{"formula": "Ca2Bi", "sg": "I4/mmm", "xc": "r²SCAN+rVV10", "average volume per atom [Å³/atom]": 32.6, "experiment": "volume = 30.71 Å³/atom (diffraction)"}
{"formula": "KSi3As3", "sg": "No. 36", "xc": "r²SCAN+rVV10", "average volume per atom [Å³/atom]": 25.5}
{"formula": "Cu2TaNbO6", "sg": "No. 5", "xc": "r²SCAN+U", "average volume per atom [Å³/atom]": 15.2}
{"formula": "3R-molybdenum disulfide", "xc": "r²SCAN+rVV10", "average volume per atom [Å³/atom]": 18.0, "experiment": "volume = 17.61 Å³/atom (diffraction)"}
{"formula": "MoO(SO4)", "sg": "P4/n", "xc": "r²SCAN+U", "average volume per atom [Å³/atom]": 11.6}
{"formula": "Ir3Ga4Al", "sg": "P-4n2", "xc": "r²SCAN", "average volume per atom [Å³/atom]": 15.0}
{"formula": "NaMo3Tc3Te3Se3S2", "sg": "R3", "xc": "r²SCAN+rVV10", "average volume per atom [Å³/atom]": 21.8}
{"formula": "CdAlBiTe", "sg": "No. 160", "xc": "r²SCAN+rVV10", "average volume per atom [Å³/atom]": 33.0}
{"formula": "Dy4VMn3BeB15", "sg": "No. 6", "xc": "r²SCAN", "average volume per atom [Å³/atom]": 9.9}
{"formula": "Ta8W", "sg": "P-31m", "xc": "r²SCAN", "average volume per atom [Å³/atom]": 17.8}
{"formula": "PtGa2O5", "sg": "C2/m", "xc": "r²SCAN", "average volume per atom [Å³/atom]": 12.2}
{"formula": "YB", "sg": "No. 166", "xc": "r²SCAN+D4", "average volume per atom [Å³/atom]": 17.1}